First-principles data

[PBEsol] hexagonal intermetallic Au2AlSn (P-6m2) (remark: without LO-TO splitting): top zone-centre optical mode = 205 cm⁻¹
[PBE] tetragonal intermetallic Ti2AgCu (P4mm), +1.5% equibiaxial strain in (001): unit-cell edge length a = 3.243 angstrom, lattice constant c = 6.087 angstrom, ρ_calc = 6.929 g/cm3, average nearest-neighbour interatomic distance = 2.715 angstrom, distance from titanium to the closest atom in its first coordination shell = 2.662 angstrom, longest Ti–neighbour distance in the first coordination sphere = 3.243 angstrom
[PET-MAD-S 1.6+D3(BJ) (machine-learned potential)] monoclinic indium aluminum oxide (InAlO3) (Cc), uniaxial strain ∥ [010]: -1.5%: mean atomic volume = 14.7 A^3/atom
[HSE06] SnCO4 (C2), at 7.5 GPa: calculated bandgap = 2.91 eV
[PBE] orthorhombic ordered Hf0.5Ti0.5Si2 (Amm2), uniaxial strain ∥ [001]: -1.5%: unit-cell edge length a = 3.630 angstrom, unit-cell parameter b = 3.632 angstrom, lattice constant c = 13.95 angstrom, ρ_calc = 6.116 g/cm3, average nearest-neighbour interatomic distance = 2.545 angstrom, distance from hafnium to the closest atom in its first coordination shell = 2.682 angstrom
[GFN1-xTB (tight binding)] β-Ga2O3 (C2/m), +1.5% biaxial strain in the (010) plane: mean atomic volume = 11.4 A^3/atom; vs experiment: unstrained Ga2O3 (C2/m): volume = 10.44 Å³/atom (273 K, diffraction)
[EAM (force field)] hcp Mg, uniaxial strain ∥ [11-20]: +2.25%: softest optical mode frequency at q = 0 (negative if unstable) = 125.7 cm⁻¹
[PBEsol] tetragonal ordered PbHf0.5Ti0.5O3 (P4mm): calculated min. direct gap = 2.757 eV
[r2SCAN] tetragonal lanthanum palladium iridium silicide (La2Pd3IrSi4) (P4mm): density of electronic states g(E) within roughly 0.2 eV on either side of the Fermi level = 0.492 states/eV per atom
[SevenNet-0 (machine-learned potential)] cubic intermetallic TaAl12 (Im-3): isotropic shear modulus μ (Hill approximation) = 24.63 GPa, E_VRH = 67.44 GPa, stiffness matrix element C11 = 115.5 GPa, stiffness matrix element C12 = 70.94 GPa, stiffness matrix element C44 = 26.36 GPa, ν_VRH = 0.369
[PET-MAD-S 1.6 (machine-learned potential)] Y3GaP4 (Pm-3m), on the lattice of Y3InP4: isotropic shear modulus μ (Hill approximation) = 43.69 GPa, E_VRH = 109.8 GPa, stiffness matrix element C11 = 170.4 GPa, stiffness matrix element C12 = 27.34 GPa, stiffness matrix element C44 = 31.05 GPa, ν_VRH = 0.256
[PBE+D3(BJ)] trigonal ordered MoSe0.5Te1.5 (P3m1), (0001) plane strained biaxially by -2.25%, remaining dimensions unchanged (remark: doubtful): hole effective mass (harmonic mean over directions) = 0.634 mₑ, strain energy per atom = 14.11 meV/atom
[LDA] monoclinic indium gallium phosphide (InGa2P3) (Cm), uniaxial strain ∥ [100]: +1.5%: hole effective mass (harmonic mean over directions) = 0.211 mₑ, strain energy per atom = 1.730 meV/atom, uniaxial stress (tension positive) = 1.766 GPa
[HSE06+D3(BJ)-ATM] trigonal ordered CuGa0.5Al0.5O2 (P-3m1): calculated bandgap = 2.84 eV; vs experiment: CuGa0.5Al0.5O2 (alloy, R-3m): band gap = 2.84 eV (optical absorption)
[PBE] chalcopyrite CuGaS2: mean atomic volume = 19.5 A^3/atom; vs experiment: volume = 18.75 Å³/atom (diffraction)
[PBE] TaMo (Cmmm): longest Mo–neighbour distance in the first coordination sphere = 2.840 angstrom